Computed values

HISS gives Ta4Ru5Ag in C2/m a density of states N(E) averaged over approximately E_F ± 0.2 eV of 0.332 states/eV per atom.

DFT-PBEsol gives B2 VRu in Pm-3m (at 8 GPa) a density of states N(E) averaged over approximately E_F ± 0.2 eV of 1.529 states/eV per atom and an average Fermi velocity of 3.245 10⁵ m/s.

DFT-PBEsol gives Sr2PtPdPb4 in Amm2 a density of states N(E) averaged over approximately E_F ± 0.2 eV of 0.394 states/eV per atom.

PBEsol+U+SOC predicts that LaCoZn3 in Pm-3m (at 15 gigapascals) has a density of states N(E) averaged over approximately E_F ± 0.2 eV of 0.771 states/eV per atom and a maximum atom-resolved spin moment of 0.002 μB.

DFT-PBEsol predicts that ordered Hf0.5Ti1.5CN in R-3m has a density of states N(E) averaged over approximately E_F ± 0.2 eV of 0.324 states/eV per atom, an arithmetic mean of the Voigt and Reuss shear moduli of 196.8 GPa, a Hill Young's modulus E_H of 476.1 GPa, a stiffness matrix element C11 of 529.5 GPa, a stiffness matrix element C12 of 141.1 GPa and a stiffness matrix element C13 of 151.7 GPa.

optB86b-vdW predicts that CoRu7 in Fm-3m has a density of states N(E) averaged over approximately E_F ± 0.2 eV of 1.040 states/eV per atom.

DFT-HSE06 predicts that WTa5Ag2 in P-4m2 has a density of states N(E) averaged over approximately E_F ± 0.2 eV of 0.957 states/eV per atom.

DFT-HSE06 predicts that PtTe in P63/mmc has a density of states N(E) averaged over approximately E_F ± 0.2 eV of 0.414 states/eV per atom and an average Fermi velocity of 8.154 10⁵ m/s.

DFT-PBEsol gives NaCu3Se2 in R-3m (in the unit cell of NaCu3Te2) a density of states N(E) averaged over approximately E_F ± 0.2 eV of 0.340 states/eV per atom.

LAK gives Ta7Ni in I4/mmm (at 4.5 gigapascals) a density of states N(E) averaged over approximately E_F ± 0.2 eV of 0.675 states/eV per atom.

LDA (VWN) gives KMnAs in P4/nmm (remark: not the ground state) a density of states N(E) averaged over approximately E_F ± 0.2 eV of 0.726 states/eV per atom, a spin polarization around the Fermi energy of -29.42 % and a maximum atom-resolved spin moment of 1.792 μB. In experiments on KMnAs (P4/nmm), the ordered moment is 4.03 μB (powder, for Mn, 14 K, neutron diffraction).

DFT-r2SCAN predicts that Ti3NbFe in C2/m has a density of states N(E) averaged over approximately E_F ± 0.2 eV of 0.968 states/eV per atom.

vdW-DF3-opt2 gives Sr6IrO in P-31m a density of states N(E) averaged over approximately E_F ± 0.2 eV of 0.666 states/eV per atom.

AM05 predicts that HfPdAs in P-62m has a density of states N(E) averaged over approximately E_F ± 0.2 eV of 0.604 states/eV per atom.

DFT-PBEsol gives Mg3Y4Co2 in P2/m (-1.5% uniaxial strain along [100]) a density of states N(E) averaged over approximately E_F ± 0.2 eV of 0.914 states/eV per atom, an E(ε) − E(0) of 0.538 meV per atom and a σ (uniaxial, tension positive) of -0.490 GPa.

DFT-PBEsol gives TiTa4Fe5 in P4/mmm (-2.4% (001) biaxial strain) (remark: doubtful) a density of states N(E) averaged over approximately E_F ± 0.2 eV of 0.809 states/eV per atom, a spin polarization around the Fermi energy of 60.09 % and an E(ε) − E(0) of 16.34 meV per atom.

SCAN+rVV10 predicts that Co4Pd3Ir in Immm has a density of states N(E) averaged over approximately E_F ± 0.2 eV of 0.777 states/eV per atom, a spin polarization around the Fermi energy of -40.99 % and a maximum atom-resolved spin moment of 2.104 μB.

DFT-HSE06 predicts that SnS3 in P4/nmm has a density of states N(E) averaged over approximately E_F ± 0.2 eV of 0.233 states/eV per atom.

PBEsol+D3(BJ) predicts that SrHg4Ge3 in P4/mmm has a density of states N(E) averaged over approximately E_F ± 0.2 eV of 0.264 states/eV per atom.

DFT-PBEsol gives ordered AuIn0.5Ga0.5Te2 in I-42m a density of states N(E) averaged over approximately E_F ± 0.2 eV of 0.083 states/eV per atom.

DFT-r2SCAN predicts that Ag2SnSbSe4 in P2/m (-1.2% (001) biaxial strain) has a density of states N(E) averaged over approximately E_F ± 0.2 eV of 0.202 states/eV per atom, an E(ε) − E(0) of 1.827 meV per atom and a half-trace of the in-plane stress tensor (compression negative) of -1.061 GPa.

DFT-PBEsol gives Ti2V2C3 in C2/m (-2.25% equibiaxial strain in (001), other strain components zero) a density of states N(E) averaged over approximately E_F ± 0.2 eV of 0.393 states/eV per atom, an E(ε) − E(0) of 19.25 meV per atom and a half-trace of the in-plane stress tensor (compression negative) of -13.51 GPa.

DFT-r2SCAN gives PtO in Fm-3m a density of states N(E) averaged over approximately E_F ± 0.2 eV of 0.559 states/eV per atom, an average Fermi velocity of 7.978 10⁵ m/s and a relative total energy (P42/m phase taken as zero) of 785.8 meV per atom.

DFT-PBEsol gives Hf2Nb3Te4 in Cm a density of states N(E) averaged over approximately E_F ± 0.2 eV of 0.447 states/eV per atom.